Calculated properties

Formula	Space group	System	Functional	Calculated bandgap [eV]	measured
Ta<sub>2</sub>Si<sub>2</sub>CGe<sub>3</sub>	Cmm2	external pressure of 12 GPa	GGA-PBE	0.0	-
Al<sub>3</sub>PAs<sub>2</sub>	P3m1	(0001) in-plane biaxial strain of +1%	HSE06@PBE	2.1	-
Ga<sub>2</sub>PAs	P-4m2	(100) in-plane biaxial strain of -0.5%	HSE06@PBE	2.0	unstrained Ga2PAs (alloy, F-43m): band gap 2.0 eV (300 K)
Nb<sub>2</sub>W<sub>2</sub>S<sub>4</sub>Te<sub>3</sub>Se	-	2D form	LDA	0.0	-